First-principles data

Calculations on LuCoIn4Sn (space group P4/mmm, tetragonal) with r2SCAN+rVV10 yield a V/N of 21.6 Å^3/atom.
With r2SCAN, we obtain for SmNbRu2 (space group P4/mmm, tetragonal) a V/N of 18.1 Å^3/atom.
With r2SCAN, we obtain for orthorhombic magnesium germanium nitride a V/N of 11.7 Å^3/atom.
Calculations on K6MnF8 (space group Fm-3m) with r2SCAN+U yield a V/N of 19.2 Å^3/atom.
Calculations on Bi8GaIr7O32 (space group P1, triclinic) with r2SCANh yield a V/N of 12.5 Å^3/atom.
Calculations on La2O (space group P4/mmm, tetragonal) with r2SCAN+rVV10 yield a V/N of 22.7 Å^3/atom.
Calculations on double perovskite Sr2LaBiO6 with r2SCAN yield a V/N of 15.9 Å^3/atom.
Calculations on LaRhH (space group Cmcm, orthorhombic) with r2SCAN yield a V/N of 16.6 Å^3/atom.
Calculations on GdNi9In2 (space group P4/mbm) with r2SCAN yield a V/N of 13.4 Å^3/atom.
Calculations on Rb2SnP2 (space group Ibam, orthorhombic) with HSE06 yield a V/N of 34.3 Å^3/atom.
Calculations on GaRuO4 (space group P21/c) with r2SCAN yield a V/N of 10.3 Å^3/atom.
Calculations on CuGaTeSe (space group Cc, monoclinic) with r2SCAN yield a V/N of 24.5 Å^3/atom.
With r2SCAN+rVV10, we obtain for Sc3SeS2 (space group Immm) a V/N of 18.4 Å^3/atom.
Calculations on In2Ti2O7 (space group C2/m, monoclinic) with HSE06 yield a V/N of 13.6 Å^3/atom.
With r2SCANh, we obtain for Sr16PbY7Bi8O48 (space group P-1) a V/N of 14.8 Å^3/atom.
Calculations on Ba4CaAu2O8 (space group I4/mmm, tetragonal) with r2SCAN yield a V/N of 16.7 Å^3/atom.
In the lab, HgGa2S4 (I-4) shows a volume of 22.21 Å³/atom (diffraction). With r2SCAN, we obtain for defect chalcopyrite mercury thiogallate (space group I-4, tetragonal) a V/N of 22.9 Å^3/atom.
Calculations on Er2SiBr2 (space group P-3m1, trigonal) with r2SCAN+rVV10 yield a V/N of 27.6 Å^3/atom.
With r2SCAN+rVV10, we obtain for magnesium selenite (space group Pnma, orthorhombic) a V/N of 11.2 Å^3/atom.
Calculations on calcium pyrovanadate (space group P-1, triclinic) with HSE06 yield a V/N of 13.3 Å^3/atom.
With r2SCAN+rVV10, we obtain for Cu2ZnSiTe4 (space group I-4) a V/N of 26.2 Å^3/atom.
As measured, Bi4S3 (R-3m) has a volume of 27.83 Å³/atom (diffraction). Calculations on ikunolite (Bi4S3) with r2SCAN+rVV10 yield a V/N of 28.5 Å^3/atom.
With r2SCAN, we obtain for CuAlTeS (space group Cc, monoclinic) a V/N of 22.5 Å^3/atom.
Calculations on Ce3As2S (space group Immm, orthorhombic) with r2SCAN yield a V/N of 27.2 Å^3/atom.
With HSEsol, we obtain for Sc7In8HfSe16 (space group C2/m, monoclinic) a V/N of 24.8 Å^3/atom.
With r2SCAN+rVV10, we obtain for NaSr2IO6 (space group P21/c) a V/N of 13.3 Å^3/atom.
Calculations on Mn6AlGe (space group Cmmm, orthorhombic) with r2SCAN yield a V/N of 13.1 Å^3/atom.
Calculations on Li3Cu3Al2 (space group R3m, rhombohedral) with r2SCAN yield a V/N of 12.9 Å^3/atom.
Calculations on Ag2ICl4 (space group C2/m, monoclinic) with r2SCAN+D4 yield a V/N of 28.2 Å^3/atom.
With r2SCAN, we obtain for Ba8FeNb7O28 (space group Cm) a V/N of 20.1 Å^3/atom.
Calculations on Zr4TaAl3 (space group I4/mcm) with r2SCAN yield a V/N of 19.9 Å^3/atom.
Calculations on YNbN2 (space group P6_3/mmc, hexagonal) with r2SCAN yield a V/N of 12.2 Å^3/atom.